DFT results

When Hg2Nb2O7 [Fd-3m] is calculated with DFT-r2SCAN (remark: without LO-TO splitting), the highest zone-center phonon frequency is 872 cm-1.
When hexagonal I₃KY [No. 182] is calculated with r²SCAN+rVV10, from the optical spectrum, the plasma energy of the free electrons is 1.94 eV.
When monoclinic BiCuO₂ [No. 11] is calculated with DFT-PBEsol, the theoretical least direct gap is 1.17 eV.
We ran DFT-r2SCAN on RbKSe3 [Cmc21] (temperature: 300) and found that its share of the heat-carrying phonons' scattering that is by four-phonon collisions at 300 K by the Boltzmann equation in r2SCAN is 12 % and its free path beyond which half of the heat is carried at 300 K by the Boltzmann equation in r2SCAN is 9.3 nm.
When cubic BiF₆Xe₂Y [No. 225] is calculated with DFT-r2SCAN, the net magnetic moment is 0.0 μB/atom.
When La2IrIn8 [P4/mmm] is calculated with DFT-r2SCAN, the net magnetic moment is 0.0 μB/atom.
When YSeI [Pmmn] is calculated with derived from a calculation of effective masses (r²SCAN on HSE06+D3's structure, without spin-orbit coupling), the mean hole mass within the layers in r2SCAN is 0.79 mₑ.
We ran r²SCAN+rVV10 with independent particles and HSE06's gap on monoclinic NaO₈Pa₃ [No. 12] (gap: HSE06, wavelength: 589, thickness: 500) and found that its electronic permittivity by independent particles is 4.74.
We ran DFT-r2SCAN on rhombohedral Li₂Mg₂Si₂Sr [No. 166] and found that its net magnetic moment is 0.0 μB/atom.
When triclinic B₂O₂₁Sb₁₂ [No. 1] is calculated with DFT-r2SCAN, the density is 5.01 g/cm³, the energy above competing phases is 35 meV/atom and the cohesive energy is 4.47 eV/atom.
When orthorhombic CdGeN₂ [No. 29] is calculated with DFT-r2SCAN, the volume is 13 Å³/atom.
We ran r²SCAN+rVV10 on Cs2SrH2F2 [Pbam] and found that its theoretical band gap is 3.3 eV.
When cubic LuPdPtSn [No. 216] is calculated with DFT-r2SCAN, the net magnetic moment is 0.0 μB/atom.
When BaIr2In9 [P6/mmm] is calculated with DFT-r2SCAN, the formation energy is -0.4 eV/atom.
When cubic La₃NTl [No. 221] is calculated with DFT-r2SCAN, the volume is 27 Å³/atom.
We ran DFT-r2SCAN on GaPO4 [I-4] and found that its volume is 15 Å³/atom. Experiment gives GaPO4 (P3121) a volume of 12.74 Å³/atom (293 K, diffraction).
When tetragonal Br₂InNa [No. 123] is calculated with DFT-HSE06, the theoretical least direct gap is 1.34 eV.
When tetragonal Bi₂KO₆Sr [No. 121] is calculated with DFT-r2SCAN, the least plasma energy over polarisations is 3.40 eV and the share of sunlight that a flat surface absorbs is 63 %.
We ran DFT-r2SCAN on A15 Nb₃Pt [No. 223] and found that its width of the hyperbolic range of photon energy is 0.00 eV, its chroma C* is 3, its lightness L* is 85, its redness a* is -3, its yellowness b* is -1 and its least plasma energy over polarisations is 2.81 eV.
When KAsF6 [R3m] is calculated with r²SCAN+rVV10, the theoretical least direct gap is 6.63 eV.
When orthorhombic Ca₂LiN₂Ni [No. 47] is calculated with DFT-r2SCAN, the formation energy is -0.8 eV/atom.
We ran rev-vdW-DF2 on defect chalcopyrite CdIn₂Te₄ and found that its net magnetic moment is 0.0 μB/atom.
We ran r²SCAN, of the electrons alone, at long wavelengths on HgAlS2 [Amm2] and found that its birefringence is 0.310 and its refractive index is 2.473.
When orthorhombic LiMgO₄V [No. 63] is calculated with Boltzmann equation in r²SCAN, the share of the lattice thermal conductivity that is tunnelling between modes at 300 K by the Boltzmann equation in r2SCAN is 6 %, the mean lattice thermal conductivity in r2SCAN at 300 K is 8.2 W/(m K), the ratio of the best direction's lattice thermal conductivity to the worst's at 300 K by the Boltzmann equation in r2SCAN is 1.14, the lattice thermal conductivity in its worst direction at 300 K by the Boltzmann equation in r2SCAN is 7.78 W/(m K) and the mean width of the phonons, as a share of their frequency, at 300 K by the Boltzmann equation in r2SCAN is 3.7 %.